{"compound": "CdPb3SeTe3", "space_group": "Cm, monoclinic", "system": "pressure: 4 GPa", "method": "LAK", "theoretical band gap [eV]": 0.6}
{"compound": "MoHfSi3C5", "space_group": "P3m1, trigonal", "method": "DFT-r2SCAN", "ρ [g/cm^3]": 5.832, "mean nearest-neighbour distance [Å]": 1.931, "cell parameter a [Å]": 3.192, "c lattice constant [Å]": 13.51, "⟨d⟩ from the Hf site to its 4 NNs [Å]": 2.112}
{"compound": "Mn3Se4", "space_group": "Fd-3m, cubic", "method": "DFT-PBEsol", "bulk modulus K [GPa]": 52}
{"compound": "Cu2LuLaCa2Se6", "space_group": "Pm, monoclinic", "method": "DFT-HSE06", "ρ [g/cm^3]": 5.541, "mean nearest-neighbour distance [Å]": 2.709, "cell parameter a [Å]": 8.411, "b-axis length [Å]": 4.038, "c lattice constant [Å]": 8.962, "β (conventional cell) [deg]": 101.6}
{"compound": "Zn3S2Se", "space_group": "P6_3mc, hexagonal", "system": "pressure: 2 GPa", "method": "B3PW91", "theoretical band gap [eV]": 3.3}
{"compound": "K2RbP", "space_group": "P4/mmm, tetragonal", "system": "ordered P4/mmm structure with 33% unlike-atom pairs", "method": "DFT-HSE06", "density of states within about 0.4 eV of the Fermi energy [states/eV per atom]": 0.547}
{"compound": "Al2Au2C3", "space_group": "R3m, rhombohedral", "system": "pressure: 4.5 GPa", "method": "DFT-PBEsol", "cell volume per atom [Å^3/atom]": 13}
{"compound": "Ti2TaC", "space_group": "P63/mmc", "system": "at 15 GPa", "method": "r²SCAN+SOC", "density of states within about 0.2 eV of the Fermi energy [states/eV per atom]": 0.811}
{"compound": "W3Se2Te4", "space_group": "P-6m2, hexagonal", "system": "lattice parameters set to V3Se2Te4 values", "method": "DFT-HSE06", "theoretical band gap [eV]": 0.4}
{"compound": "wurtzite AlP", "method": "DFT (LDA)", "static relative permittivity": 11, "experiment": "AlP (zincblende, F-43m): static permittivity 9.8"}
{"compound": "AgAlGeO4", "space_group": "I-4", "system": "-2.4% biaxial strain in the (001) plane", "method": "DFT-PBEsol", "conduction-band effective mass [mₑ]": 0.79}
{"compound": "Al8NiTa2Ti", "space_group": "Pmm2, orthorhombic", "method": "GAM", "density of states within about 0.4 eV of the Fermi energy [states/eV per atom]": 0.502}
{"compound": "AgNi8", "space_group": "I4/mmm, tetragonal", "method": "DFT-PBEsol", "density of states within about 0.2 eV of the Fermi energy [states/eV per atom]": 1.792, "spin polarization near the Fermi level [%]": -80.02, "maximum local spin moment [Bohr magnetons]": 0.596}
{"compound": "Ag12NbZrSb2", "space_group": "I4/mmm, tetragonal", "method": "PET-OMat-S (machine-learned potential)", "bulk modulus K [GPa]": 83}
{"compound": "SnCd5Ca5Li", "space_group": "Imm2, orthorhombic", "method": "MACE-MPA-0 (machine-learned potential)", "G_VRH [GPa]": 16.31, "Hill-averaged Young's modulus [GPa]": 40.71, "ν_VRH": 0.248, "aggregate compressional wave velocity V_P [km s⁻¹]": 3.284, "aggregate shear-wave velocity V_S [km s⁻¹]": 1.901, "Debye temperature from elastic constants [K]": 208.8}
{"compound": "ThNa2Sb2", "space_group": "P-3m1, trigonal", "method": "DFT-HSE06", "theoretical band gap [eV]": 1.2}
{"compound": "Ni3PdCo2Fe4", "space_group": "Amm2, orthorhombic", "method": "DFT-r2SCAN", "cell volume per atom [Å^3/atom]": 12}
{"compound": "In2SSe2", "space_group": "Immm, orthorhombic", "system": "lattice parameters set to Sc2SSe2 values", "method": "WC", "density of states within about 0.2 eV of the Fermi energy [states/eV per atom]": 0.367}
{"compound": "Rb3AsS4", "space_group": "I-43m, cubic", "method": "DFT-HSE06", "E_f [eV/atom]": -0.9}
{"compound": "SnS2", "space_group": "R-3m, rhombohedral", "system": "pressure: 4 GPa", "method": "TASK", "theoretical lowest direct bandgap [eV]": 2.373, "experiment": "SnS2 (CdI2 type (C6), P-3m1) at ambient pressure: smallest direct gap 2.88 eV (direct transition, optical absorption)"}
{"compound": "RuNaCs2C6N6", "space_group": "Fm-3m, cubic", "method": "SevenNet-0 (machine-learned potential)", "remark": "without LO-TO splitting", "highest-frequency Γ mode without LO–TO splitting [1/cm]": 2171}
{"compound": "Ruddlesden-Popper TiSr2O4", "space_group": "I4/mmm, tetragonal", "system": "ε_biax = +1% in the (001) plane", "method": "rigid-ion Morse (force field)", "cell volume per atom [Å^3/atom]": 14, "experiment": "unstrained TiSr2O4 (I4/mmm): volume 13.58 Å³/atom (diffraction)"}
{"compound": "C4N5S3", "space_group": "P-1, triclinic", "system": "pressure: 1.5 GPa", "method": "HSE06+D3(BJ)", "cell volume per atom [Å^3/atom]": 13, "experiment": "C4N5S3 (P-1) at ambient pressure: volume 14.26 Å³/atom (293 K, diffraction)"}
{"compound": "VCrRbCl6", "space_group": "P-31c, trigonal", "system": "ε_biax = +1.5% in the (0001) plane", "method": "DFT-HSE06", "theoretical band gap [eV]": 2.1}